In3NAsSb (P3m1), -0.5% uniaxial strain along [1-100]
functional: DFT (r2SCAN)
remark: doubtful
electron-phonon coupling constant λ: 0.329
electron MFP at 300 K: 7.205 nm

Y2ZnSi2 (Immm)
functional: DFT (r2SCAN)
electron-phonon coupling constant λ: 0.623
electron MFP at 300 K: 3.657 nm

niobium oxide (NbO) (Pm-3m), at 7.5 GPa
functional: DFT (r2SCAN)
electron-phonon coupling constant λ: 0.497
electron MFP at 300 K: 8.931 nm

Ta-V-Mo compound TaV3Mo4 (Pmmm)
functional: DFT (r2SCAN)
electron-phonon coupling constant λ: 0.337
electron MFP at 300 K: 10.63 nm

Ti3CN2 (Cm)
functional: DFT-PBEsol
remark: doubtful
electron-phonon coupling constant λ: 1.035
electron MFP at 300 K: 1.138 nm

TaGeSi (Fdd2)
functional: DFT (r2SCAN)
electron-phonon coupling constant λ: 0.377
electron MFP at 300 K: 8.283 nm

titanium zirconium germanide (TiZrGe) (Pmm2)
functional: DFT (r2SCAN)
electron-phonon coupling constant λ: 0.564
electron MFP at 300 K: 3.196 nm

La-Ir-Ni compound LaIrNi (Imma)
functional: DFT (r2SCAN)
electron-phonon coupling constant λ: 0.415
electron MFP at 300 K: 3.887 nm

Ta-Mo compound Ta3Mo (Cmcm), on the lattice of V3Mo
functional: DFT-PBEsol
electron-phonon coupling constant λ: 0.487
electron MFP at 300 K: 9.579 nm

molybdenum phosphide (Mo3P) (Pm-3n)
functional: DFT (r2SCAN)
electron-phonon coupling constant λ: 0.870
electron MFP at 300 K: 3.703 nm

Ti-Pd-Zn compound TiPdZn2 (Pmmn)
functional: DFT (r2SCAN)
electron-phonon coupling constant λ: 0.272
electron MFP at 300 K: 6.093 nm

Mg-Ir-Zn compound MgIrZn (Amm2)
functional: DFT (r2SCAN)
electron-phonon coupling constant λ: 0.196
electron MFP at 300 K: 18.02 nm

hafnium tungsten silicide (Hf2WSi6) (C222)
functional: DFT (r2SCAN)
electron-phonon coupling constant λ: 0.267
electron MFP at 300 K: 14.59 nm

Ti-Ru-Cu compound Ti3Ru4Cu (Pmmm), on the lattice of Ti3Ru4Al
functional: DFT-PBEsol
electron-phonon coupling constant λ: 0.476
electron MFP at 300 K: 5.085 nm

ZrRu3B (Pm-3m), on the lattice of TaRu3B
functional: DFT (r2SCAN)
electron-phonon coupling constant λ: 0.214
electron MFP at 300 K: 18.06 nm

VWIrNi (Pmmm)
functional: DFT (r2SCAN)
electron-phonon coupling constant λ: 0.362
electron MFP at 300 K: 8.302 nm

TiZrMoIr (F-43m), on the lattice of TiTaMoIr
functional: DFT-PBEsol
electron-phonon coupling constant λ: 0.712
electron MFP at 300 K: 5.085 nm

cubic LaH2
functional: DFT-PBEsol
electron-phonon coupling constant λ: 0.194
electron MFP at 300 K: 10.78 nm

Y2Sc6C (Fm-3m)
functional: DFT (r2SCAN)
remark: doubtful
electron-phonon coupling constant λ: 0.991
electron MFP at 300 K: 1.119 nm

Ga2AlN2P (P3m1), -2% biaxial strain in the (11-20) plane
functional: DFT (r2SCAN)
remark: doubtful
electron-phonon coupling constant λ: 0.108
electron MFP at 300 K: 45.04 nm

Ca-Pd-Li compound Ca2Pd2Li (Immm)
functional: DFT (r2SCAN)
electron-phonon coupling constant λ: 0.153
electron MFP at 300 K: 23.81 nm

Pt-Al compound PtAl7 (Fm-3m)
functional: DFT (r2SCAN)
electron-phonon coupling constant λ: 0.496
electron MFP at 300 K: 8.968 nm

AuCu3-type LaSn3
functional: DFT-PBEsol
electron-phonon coupling constant λ: 0.833
electron MFP at 300 K: 5.332 nm
expt.: electron–phonon coupling constant 0.8 (by McMillan's formula, experimental value quoted from Toxen et al.)

lanthanum scandium sulfide (La3ScS4) (Cmmm)
functional: DFT (r2SCAN)
electron-phonon coupling constant λ: 0.569
electron MFP at 300 K: 4.551 nm